Computed values

Nb5C2N3 (R-3m), +1% biaxial strain in the (10-10) plane; DFT (PBE); theoretical band gap Eg: 0.00 eV
Hf3Ru2N5 (Immm); MS2; N(E) within ~0.2 eV of EF: 0.196 states/eV per atom
cubic double perovskite Ba2BiTaO6; DFT (PBEsol); E_f: -2.61 eV per atom
B4 magnesia, +0.8% uniaxial strain along [0001]; DFT (PBEsol); strain-induced change in total energy: 0.132 meV per atom; uniaxial stress (+ tensile, − compressive): 0.401 GPa
δ-tantalum mononitride (Fm-3m); DFT (PBE); elastic modulus C44: 47.36 GPa; VRH Poisson's ratio: 0.356; longitudinal sound speed in the polycrystalline material: 5.616 km/s; transverse acoustic velocity vT in polycrystalline form: 2.652 km/s; ΘD (elastic): 402.1 K
BaSrZr2O6 (R3m), +2.25% biaxial strain in the (0001) plane; DFT (PBEsol); V/N: 14.8 A^3/atom
3C-carborundum, +3.6% shear strain between [001] and [110]; B3LYP; theoretical lowest direct bandgap: 6.071 eV; vs experiment: unstrained SiC (cubic, F-43m): smallest direct gap 6.0 eV (300 K)
Hg2Zn5S6Se (R3m), -2.25% biaxial strain in the (0001) plane; Stillinger-Weber (force field); strain-induced change in total energy: 7.106 meV per atom; average in-plane stress (σxx + σyy)/2 (tensile > 0): -2.195 GPa
VNbO4 (P21); DFT (PBEsol); unit cell dimension a: 5.529 Å; b lattice parameter: 4.701 Å; lattice constant c: 5.540 Å; crystallographic density Dx: 5.325 g/cm^3; nearest-neighbor distance averaged over all atoms: 1.974 Å; lattice angle β of the conventional cell: 115.8 deg
ZrSSe (P3m1); PBE+D3(BJ); bulk modulus K: 38 GPa
Ca2HgH6 (I4/mmm); r2SCAN meta-GGA; V/N: 11.4 A^3/atom
ZnGeBr6, two-dimensional structure; GLLB-SC; theoretical band gap Eg: 2.89 eV
κ-Fe3AlC (Pm-3m), +1.5% uniaxial strain along [001]; r2SCAN meta-GGA; N(E) within ~0.2 eV of EF: 0.727 states/eV per atom; spin polarization near the Fermi level: -27.06 %; largest local spin magnetic moment μ_spin: 1.996 μ_B
CoNiGeSi (P4mm), +1.5% biaxial strain in the (100) plane; DFT-LDA; V/N: 11.6 A^3/atom
t-hafnium dioxide; DFT (PBEsol); V/N: 10.9 A^3/atom; vs experiment: HfO2 (P21/c): volume 11.53 Å³/atom (diffraction)
Zr3HfO8 (Amm2), -1.5% biaxial strain in the (001) plane; DFT (PBEsol); maximum first-shell bond length around oxygen: 2.064 Å; out-of-plane strain normal to (001): 0.688 %